Simulation summary

- YScAuGa (space group No. 215), at 3 GPa: DFT-PBEsol volume 19.9 Å³/atom
- AgIn (space group No. 164): r²SCAN+SOC (remark: doubtful: the k-mesh, or the interpolation on it, may be too coarse) density of states within about 0.2 eV of the Fermi level 0.378 states/eV per atom, mean Fermi velocity 9.070 10⁵ m/s
- PbTi2NbO6 (space group P4/mmm): DFT-PBEsol formation energy -2.07 eV/atom
- Se (space group No. 12): PBE+D3 (remark: doubtful) density of states within about 0.2 eV of the Fermi level 0.251 states/eV per atom
- TiTaAl6 (space group Cmmm), -3% biaxial strain in the (010) plane: DFT-r2SCAN calculated band gap 0.00 eV
- SnS2, sheet: DFT (LDA) hole mass (harmonic mean over directions) 0.437 m_e, mean in-plane Young's modulus of the sheet 92.93 N/m
- CaCu5-type LaNi5 (space group P6/mmm), +0.8% biaxial strain in the (0001) plane: WC net magnetic moment 0.18 μB/atom
- Al (space group Fm-3m): EAM (force field) shear modulus (Hill average) 25.66 GPa, Young's modulus (Hill average) 69.09 GPa, elastic constant C11 104.6 GPa, elastic constant C12 59.97 GPa, elastic constant C44 28.17 GPa; vs measured: shear modulus = 26 GPa (bulk), Young's modulus = 69 GPa (293 K), C11 = 108 GPa (fcc, single crystal, 298 K), C12 = 62.2 GPa (single crystal, 293 K, isothermal), C44 = 28 GPa (fcc, single crystal, 298 K)
- GaSe (space group P-6m2), -1.2% uniaxial strain along [11-20]: PBE+D3(BJ) volume 24.3 Å³/atom; vs measured: unstrained GaSe (P-6m2): volume = 24.14 Å³/atom (diffraction)
- Sc3GaAlN5 (space group No. 107): WC (remark: doubtful: the gap is so narrow that the bands may be inverted) mean electron effective mass 0.21 m_e
- Ni6Ge2P (space group No. 189), +2% biaxial strain parallel to (0001): DFT-PBEsol strain normal to the (0001) plane -3.607 %
- Li2AlGa2As (space group No. 156): PET-OMAD-S (machine-learned potential) formation energy -0.27 eV/atom